HfSSe (P3m1), ε_[11-20] = +1%, uniaxial
functional: GW (G0W0@PBE)
calculated minimum direct energy gap: 2.450 eV

Sn3CdO4 (Cm), constrained to the Sn3GeO4 lattice
functional: DFT (LDA)
calculated minimum direct energy gap: 1.038 eV

ordered InTe0.5Se0.5, ultrathin sheet
functional: HSE06@PBE
calculated minimum direct energy gap: 1.811 eV

cesium bismuth bromide perovskite, ε_[1-100] = +1.5%, uniaxial
functional: PBE+D4
calculated minimum direct energy gap: 2.464 eV
experimental value: Cs3Bi2Br9 (P-3m1): band gap 2.54 eV (undoped)

Li4SbTaO6 (C2)
functional: PBE0@PBE
calculated minimum direct energy gap: 5.030 eV

YbMg2SbBi (P3m1), ε_[0001] = -2.25%, uniaxial
functional: hybrid DFT (HSE06)
remark: 4f levels left out
calculated minimum direct energy gap: 1.343 eV

SnGe3Si2N8 (Pm)
functional: HSE06@PBE
calculated minimum direct energy gap: 3.669 eV

CsKGe2Br6 (Pm)
functional: HSE06@PBE
calculated minimum direct energy gap: 4.034 eV

alpha-germanium selenide, ε_[001] = -4.5%, uniaxial
functional: GW (G0W0@PBEsol)
calculated minimum direct energy gap: 0.903 eV
experimental value: unstrained GeSe (Pnma): smallest direct gap 1.15 eV (single crystal, room-temperature absorption)

NaLiS2 (P63/mmc), +1.5% biaxial strain in the (0001) plane
functional: HSE06@PBE
calculated minimum direct energy gap: 2.094 eV

NaAgSe (P4/nmm)
functional: hybrid DFT (HSE06)
calculated minimum direct energy gap: 1.006 eV

alpha-calcium pentafluoroaluminate
functional: GLLB-SC
calculated minimum direct energy gap: 12.94 eV